DFT results

When rock-salt SrS (Fm-3m) is calculated with PET-MAD-S 1.6 (machine-learned potential), the cell volume per atom is 28 Å³ per atom. When it is measured, the volume is 27.27 Å³/atom (diffraction).